First-principles data

With r²SCAN+rVV10, we obtain for trigonal Cr2MoSe4Te2 (space group #156) (pressure: 1.5 GPa) (remark: not the ground state; doubtful) a volume of 20.9 Å³ per atom.
With rVV10, we obtain for HfZr2SnTe8 (space group P2/m) a volume of 32.4 Å³ per atom.
Calculations on orthorhombic ordered CsRbTe0.5Se0.5 (space group #74) with r2SCAN yield an electron effective mass of 0.33 electron masses.
Calculations on orthorhombic NbS6Te2W3 (space group #44) (at the lattice parameters of W3VS6Te2) with r²SCAN+D3(BJ) yield a mean distance to the nearest neighbour of 2.453 Å and a mean distance from the Nb site to its 6 nearest neighbours of 2.446 Å.
Calculations on Sn4S4Se3Te (space group P3m1) with r²SCAN+D3(BJ) yield a density of 5.286 g/cm³, a mean distance to the nearest neighbour of 2.659 Å, a lattice constant a of 3.768 Å, a lattice constant c of 24.72 Å and a mean distance from the Sn site to its 6 nearest neighbours of 2.674 Å.
With r2SCAN, we obtain for monoclinic Co2Ge4Hf3 (space group #12) a density of states within about 0.2 eV of the Fermi level of 0.533 states/eV per atom.
Calculations on monoclinic La4O4S3Se (space group #8) with LAK yield an electron effective mass of 0.61 electron masses.
Calculations on rhombohedral Co2Pt2Rh3 (space group #160) with MACE-MPA-0 (machine-learned potential) yield a lowest optical phonon at the zone centre (negative if imaginary) of 46.34 cm⁻¹.
With evGW@r²SCAN, we obtain for monoclinic AuO2Sr (space group #12) (uniaxial [010] strain of -1.5%) a theoretical smallest direct gap of 3.907 eV.
With PET-OMAD-S+D3(BJ) (machine-learned potential), we obtain for triclinic ordered Mg0.4Cd0.4Zn0.2S (space group #1) (P1 ordered phase, 50% dissimilar pairs) an energy relative to the Cm order of 1.661 meV/atom.
Calculations on tetragonal Cd2F7K3 (space group #139) (at the lattice parameters of K3Zn2F7) with evGW@r²SCAN yield an onset of strong absorption (10 per μm) of 10.61 eV, a reflectance at 589 nm of 2.722 %, a refractive index at 589 nm of 1.395, an extinction coefficient at 589 nm of 0.000, a refractive index at 193 nm of 1.440 and an extinction coefficient at 193 nm of 0.000.
With rSCAN, we obtain for cubic Au4NiY (space group #216) a density of states within about 0.2 eV of the Fermi level of 0.653 states/eV per atom.
With HSE06, we obtain for KMnCl3 (space group Pm-3m) (-3% biaxial strain in the (111) plane) a theoretical band gap of 5.41 eV.
With CAM-B3LYP, we obtain for Cu2AlInO4 (space group R-3m) (on the lattice of Cu2InGaO4) a theoretical band gap of 5.15 eV.
With LDA, we obtain for C14H12O8S4 (space group P-1) a theoretical smallest direct gap of 0.717 eV.
Calculations on monoclinic AgCo8NiPt2 (space group #10) (uniaxial [010] strain of +1%) with BEEF-vdW yield a magnetic moment of 1.25 μB per atom.
With LDA, we obtain for monoclinic ClCoS (space group #12) a volume of 16.1 Å³ per atom.
Calculations on monoclinic Mo5Ta2 (space group #12) with r2SCAN yield a lattice constant a of 10.11 Å, a lattice constant b of 3.185 Å, a lattice constant c of 7.120 Å, a density of 12.31 g/cm³, a mean distance to the nearest neighbour of 2.736 Å and a β of the conventional cell of 98.09 °.
Calculations on tetragonal Ag4O5Te (space group #87) with r2SCAN yield a lattice constant a of 8.396 Å, a lattice constant c of 3.895 Å, a density of 7.730 g/cm³ and a mean distance to the nearest neighbour of 2.084 Å.
Calculations on tetragonal O4Te3U4 (space group #139) (uniaxial [001] strain of +1.5%) with PBEsol (remark: doubtful) yield a density of states within about 0.4 eV of the Fermi level of 1.768 states/eV per atom and a spin polarisation near the Fermi level of 93.65 %.
With GAM, we obtain for cubic O3PbSi (space group #221) a volume of 10.7 Å³ per atom. Measurements on O3PbSi (P2/c) find a volume of 14.79 Å³/atom (diffraction).
With HSE06+D3, we obtain for monoclinic Br2ISc (space group #12) (+1.2% (001) biaxial strain) a theoretical band gap of 3.70 eV.
With PBEsol, we obtain for rhombohedral C3NV2Zr2 (space group #166) a formation energy of -0.91 eV per atom.
With r2SCAN, we obtain for MgCd2Zn2O5 (space group P1) (-3% biaxial strain in the (001) plane) an energy relative to the unstrained cell of 6.987 meV/atom and a mean in-plane stress, positive in tension of -2.788 GPa.